Computed values

Ni6Si2B in P-62m / PBEsol / volume per atom 10.0 Å^3/atom; vs measured: volume 10.38 Å³/atom (diffraction)
AuYTe<sub>2</sub> in Pnnm, no. 58 / r²SCAN+rVV10 / volume per atom 30.6 Å^3/atom
Nb<sub>3</sub>Ba<sub>2</sub>KO<sub>10</sub> in I-4m2, no. 119 / r²SCAN / volume per atom 15.8 Å^3/atom
CrBe<sub>2</sub>F<sub>6</sub> in P-1, no. 2 / r²SCAN+U / volume per atom 13.3 Å^3/atom
SrFrSb in P-6m2, no. 187 / r²SCAN+rVV10 / volume per atom 52.3 Å^3/atom
CsAg3O2 in P-3m1 / r²SCAN+rVV10 / volume per atom 23.3 Å^3/atom
Cs2NbBr6 in I4/mmm / r²SCAN+rVV10 / volume per atom 34.1 Å^3/atom
Pt<sub>2</sub>PbI<sub>6</sub> in C2/m, no. 12 / r²SCAN+rVV10 / volume per atom 38.5 Å^3/atom